DFT results

trigonal Cd4Zn2SeS5 (P3m1) by DFT (LDA) => hole mass (harmonic mean over directions) 0.347 m_e
purple plague (AuAl2) by DFT-PBE => elastic constant C44 47.61 GPa, Poisson's ratio (Hill average) 0.333, longitudinal speed of sound in a polycrystal 4.548 km/s, transverse speed of sound in a polycrystal 2.276 km/s, elastic Debye temperature 285.6 K; vs measured: Debye temperature = 192 K (from 197Au recoil-free fraction, Mössbauer recoil-free fraction)
Ti3SiO8 (C2/m), on the lattice of Sn3SiO8 by DFT-r2SCAN (remark: doubtful) => mean electron effective mass 1.14 m_e
tetragonal In3PSb2 (I-4m2), +0.5% equibiaxial strain in (001) by PET-MAD-S 1.6 (machine-learned potential) (remark: without LO-TO splitting) => highest zone-center phonon frequency 272 cm-1
monoclinic aluminum indium phosphide AlIn5P6 (Cm) by HSE06@PBE => calculated band gap 1.5 eV
tetragonal BiPS4 (I-4) by DFT (LDA) => elastic constant C13 30.12 GPa, elastic constant C33 33.84 GPa, elastic constant C44 12.27 GPa, Poisson's ratio (Hill average) 0.387, longitudinal speed of sound in a polycrystal 3.305 km/s, transverse speed of sound in a polycrystal 1.417 km/s
monoclinic intermetallic Ce2Pt2CdPb (Cm), +1.5% equibiaxial strain in (001) by DFT-PBE => net magnetic moment 0.2 μB/atom
IrO2 (P42/mnm), at 8 GPa by PET-MAD-S 1.6 (machine-learned potential) => volume 10 Å³/atom; vs measured: IrO2 (P42/mnm) at ambient pressure: volume = 10.68 Å³/atom (diffraction)